{"formula": "beryllium palladium fluoride BePdF6", "sg": "C2", "case": "compare: mixture", "xc": "BEEF-vdW against the same mixture", "BEEF-vdW energy relative to the mixture of competing phases [meV atom⁻¹]": 55}
{"formula": "molybdenum iron boride MoFeB", "sg": "Pnma", "xc": "r2SCAN", "average volume per atom [A^3/atom]": 10.5}
{"formula": "scheelite-type YbPO4", "measured": "YbPO4 (I41/amd): volume = 11.52 Å³/atom (diffraction)", "xc": "r2SCAN", "average volume per atom [A^3/atom]": 10.5}
{"formula": "magnesium beryllium oxide MgBeO2", "sg": "I-42d", "xc": "r2SCAN", "average volume per atom [A^3/atom]": 9.0}
{"formula": "Eu2SiO4", "sg": "Fddd", "measured": "Eu2SiO4 (monoclinic, P21/c): density = 6.67 g/cm³ (single crystal, 293 K)", "xc": "r2SCAN", "ρ_calc [g/cm3]": 6.32, "cohesive energy Ec [eV atom⁻¹]": 6.11}
{"formula": "manganese iron chloride Mn2FeCl6", "sg": "Pnnm", "xc": "HSE06", "computed direct gap Eg^dir [eV]": 3.91, "ρ_calc [g/cm3]": 3.14}
{"formula": "MgBr2O6", "sg": "R-3", "xc": "r2SCAN", "total magnetic moment per atom [μB per atom]": 0.00}
{"formula": "DySeF", "sg": "P4/nmm", "xc": "r2SCAN", "ρ_calc [g/cm3]": 8.20, "ΔE vs. competing phases [meV atom⁻¹]": 26}